Computed values

formula & space group & system & theory & remark & result & measured \\
\hline
NbGe2 & #63 & - & PET-OMAD-S (machine-learned potential) & without LO-TO splitting & highest phonon wavenumber at q = 0 (without LO–TO splitting) 251 1/cm & - \\
CrCl3 & - & sheet & HSEsol & - & CBM depth below vacuum 4.27 eV & - \\
SrTiO3 & #38 & uniaxial strain ∥ [001]: -3% & PET-MAD-S 1.6 (machine-learned potential) & - & atomic volume 11.7 Å3/atom & unstrained SrTiO3 (Pm-3m): volume = 11.91 Å³/atom (diffraction) \\
Hf4Zr2C3N3 & Cm & - & r2SCAN & - & atomic volume 12.2 Å3/atom & - \\
KLuS2 & #166 & - & r2SCAN & - & electron effective mass 0.52 m_e & - \\
WMoS4 & - & sheet & GFN1-xTB (tight binding) & - & lowest ω_opt(Γ) (< 0 if imaginary) 116.2 1/cm & - \\
Li2PNO2 & #36 & biaxial ε∥ = +2%, (010) plane & revPBE+D3(BJ) & - & atomic volume 9.7 Å3/atom & - \\
BaSrTi2O6 & Pm & +0.8% biaxial strain in the (100) plane & rVV10 & - & calculated E_gap 1.87 eV & Ba0.5Sr0.5TiO3 (alloy, Pm-3m): optical gap = 3.2 eV (film, spin-coated at 8000 rpm on Si, annealed at 850 C, Tauc plot from reflectance) \\
La2LuAlO6 & #146 & - & PBE & - & electron effective mass 0.62 m_e & - \\
PbSiC2 & #156 & - & PBEsol & - & formation energy from the elements 0.85 eV atom⁻¹ & - \\
ZnN2H4Te & #4 & - & PBEsol & doubtful & directionally averaged hole effective mass (harmonic mean) 0.409 m_e & - \\
K2MgSnF6 & #12 & - & PBEsol & - & calculated Eg (direct) 3.019 eV & - \\
Ge3Si3N8 & #146 & uniaxial strain ∥ [0001]: +0.75% & HSE06@PBE & - & calculated E_gap 4.52 eV & - \\
Ta2O5 & #65 & biaxial ε∥ = -0.5%, (100) plane & r2SCAN+rVV10 & doubtful & electron effective mass 0.42 m_e & - \\
Ge4SnC3 & #156 & biaxial ε∥ = +1.5%, (0001) plane & PET-OMat-S (machine-learned potential) & - & strain energy per atom 4.363 meV per atom; mean in-plane normal stress in the tension-positive convention 2.783 GPa & - \\
InTaO4 & #36 & - & HSE06@PBE & - & calculated E_gap 3.55 eV & - \\
Fe2Si & #194 & - & revPBE & - & density of states within about 0.2 eV of the Fermi energy 0.898 states/eV per atom; spin polarisation near the Fermi level -42.69 %; highest spin moment of any atom 2.074 Bohr magnetons & - \\
CsCl-type CoFe & - & - & PBEsol & - & density of states within about 0.2 eV of the Fermi energy 0.726 states/eV per atom; spin polarisation near the Fermi level -60.64 %; G_Hill 102.6 GPa; E_VRH 266.4 GPa; elastic stiffness c11 296.6 GPa; elastic stiffness c12 182.1 GPa & - \\
Zr3Ga2 & P4/mbm & +3% shear strain between [100] and [001] & r2SCAN & - & calculated E_gap 0.00 eV & - \\
SiC & Amm2 & +3% biaxial strain in the (001) plane & non-SCC DFTB (tight binding) & - & atomic volume 11.8 Å3/atom & unstrained SiC (R3m): volume = 10.35 Å³/atom (diffraction) \\
KScHf2O6 & #38 & - & PBEsol & doubtful & electron effective mass 2.01 m_e & - \\
CsRbO & #216 & biaxial ε∥ = -1.5%, (001) plane & GW (G0W0@PBEsol) & - & calculated E_gap 2.80 eV & - \\
BiAlO3 & R3m & +2.4% biaxial strain in the (0001) plane, other dimensions held & PBEsol & - & strain energy per atom 14.22 meV per atom; mean in-plane normal stress in the tension-positive convention 8.378 GPa & - \\
Hf3Zr2C2N3 & #8 & biaxial ε∥ = +1.5%, (100) plane & LAK & - & density of states within about 0.2 eV of the Fermi energy 0.227 states/eV per atom & - \\